Calculations on matlockite-type SrFBr (-1% [110] uniaxial strain) with DFT (r2SCAN) (remark: doubtful) yield a m$_{h}$* (harmonic average over directions) of 1.245 m_e.
Calculations on Mg2Co3Ni3C2 (Pmmm) with DFT (LDA) yield a mean density of states in a window of roughly ±0.2 eV centred on E$_{F}$ of 0.551 states/eV per atom.
With DFT (PBEsol), we obtain for SiGe$_{2}$N$_{4}$ (R3m) an average volume per atom of 9.4 Å^3/atom.
With DFT (PBE), we obtain for ordered Cd$_{0.5}$Hg$_{0.5}$I$_{2}$ (C2/m) (remark: doubtful) a m$_{h}$* (harmonic average over directions) of 0.748 m_e.
With DFT (LDA), we obtain for ordered Sn$_{0.5}$Ge$_{0.5}$O (P4/nmm) ((001) biaxial strain, ε = +3%) a strain energy E$_{s}$ of 17.99 meV atom⁻¹ and a mean in-plane stress (negative in compression) of 6.075 GPa.
Calculations on TiNiSi$_{2}$ (P4/mmm) (+1.6% [001] uniaxial strain) with DFT (PBE) yield a mean density of states in a window of roughly ±0.2 eV centred on E$_{F}$ of 0.510 states/eV per atom, a mean carrier speed at the Fermi energy of 4.094 10⁵ m/s, a strain energy E$_{s}$ of 1.983 meV atom⁻¹ and a longitudinal stress in uniaxial tension (+) or compression (−) of 3.014 GPa.
Calculations on SrMnTaO$_{5}$ (C2/c) with PBE+U yield an a of 6.559 Å, a b lattice parameter of 9.611 Å, a unit-cell parameter c of 7.589 Å and an angle between the a and c axes of the conventional cell of 110.7 degrees.
With PBE+D3(BJ), we obtain for Se (P3121) a D$_{calc}$ of 5.365 g/cm^3, an average nearest-neighbor distance of 2.444 Å, an a of 4.061 Å, a unit-cell parameter c of 5.134 Å and a mean Se-site bond distance (CN = 2) of 2.444 Å. Measurements on Se (P3121) find a density of 4.8 g/cm³ (hexagonal-rhombohedral, gray) and a = 4.36 Å (γ, hexagonal).
With DFT (PBE), we obtain for MnNi$_{2}$CoB$_{2}$ (Cm) a mean density of states in a window of roughly ±0.2 eV centred on E$_{F}$ of 0.878 states/eV per atom, a spin polarisation near the Fermi level of -34.27 % and a largest local magnetic moment (spin contribution) of 2.668 Bohr magnetons.
With DFT (LDA), we obtain for SnGe2S3 (I4/mmm) an E$_{form}$ of -0.36 eV atom⁻¹.
Calculations on Cs2MnTe2 (Ibam) (-1.5% uniaxial strain along [010]) with DFT (PBEsol) yield an average volume per atom of 41.7 Å^3/atom. Experimentally, unstrained Cs2MnTe2 (Ibam) has a volume of 43.20 Å³/atom (diffraction).
Calculations on In2BSb3 (Imm2) (+2.4% uniaxial strain along [001]) with PBE+D3(BJ) yield a calculated band gap E$_{g}$ of 0.00 eV.